Simulation summary

[Vashishta (force field)] zinc-blende InP (F-43m), -1% biaxial strain in the (001) plane: mean atomic volume = 25 Å3/atom; vs measured: unstrained InP (F-43m): volume = 25.41 Å³/atom (diffraction)
[GLLB-SC] carborundum (SiC) (P-6m2): calculated bandgap = 1.4 eV; vs measured: SiC (phase not stated): band gap = 3.25 eV
[GGA-PBEsol] B4 magnesia, on the lattice of ZnO: hole conductivity effective mass (directional harmonic mean) = 1.040 m₀
[GGA-PBEsol] Ir3RhAl4 (Im-3m): ρ = 12.28 g/cc, avg. NN distance r_NN = 2.586 Å, a-axis length = 5.972 Å, average distance d_avg from Ir to the 8 nearest atoms = 2.586 Å, average distance d_avg from Rh to the 8 nearest atoms = 2.586 Å
[GGA-PBEsol] MgZnSe2 (R-3m) (remark: doubtful: the gap is so narrow that the bands may be inverted): effective mass of electrons = 0.22 m₀
[PBE+D4] CsRbH2 (P4/mmm): effective mass of electrons = 0.48 m₀
[HSE06+D3(BJ)] cubic dimagnesium germanide: calculated bandgap = 0.5 eV; vs measured: band gap = 0.57 eV (optical indirect gap)
[LDA] LaCu2 (P6/mmm), +2.4% uniaxial strain along [0001]: mean atomic volume = 19 Å3/atom; vs measured: unstrained LaCu2 (P6/mmm): volume = 20.81 Å³/atom (diffraction)
[r²SCAN] Ca4S3O (Pm-3m) (remark: doubtful: it includes the strain energy of another functional's geometry): formation energy per atom = -2.5 eV per atom
[GGA-PBEsol] NbTi3N4 (P4/mmm): formation energy per atom = -1.7 eV per atom
[GGA-PBE] Ga2SbP (P-4m2): calculated bandgap = 0.0 eV
[GGA-PBEsol] zinc blende ZnSe (F-43m), +2% uniaxial strain along [001], other dimensions held: avg. NN distance r_NN = 2.458 Å, min. Zn–1NN distance = 2.458 Å, largest Zn–ligand distance in the first coordination shell = 2.458 Å